Formula, Space group, Case, Theory, Result, measured
tungsten molybdenum oxide WMoO₆, "Pc, no. 7", "substitutional Cl impurity at the O site (site 3 of 6), doped with 4.17% chlorine", DFT (PBE), lattice constant a 7.939 Å; lattice constant b 5.369 Å; lattice constant c 5.432 Å; mean distance from the doped site to its 2 nearest neighbours 2.466 Å; change in volume per atom 0.976 %, -
C2 Si1 Ta1, "R3m, no. 160", "neutral Si antisite on the Ta site, 28-atom host supercell, chemical potentials taken from the elemental phases", DFT (PBE), formation energy 0.24 eV, -
calcite-type ScBO3, R-3c, "Ge substituting for B, 1 in 6", DFT-LDA, net spin moment of the cell 1 μB; largest spin moment on one atom 0.574 μB, -
4H-SnS₂, -, "two-dimensional crystal, 1 ML", HSE06@PBE, calculated band gap 2.37 eV, "bulk SnS2 (4-layer polytype, P63mc): band gap 2.22 eV (optical absorption)"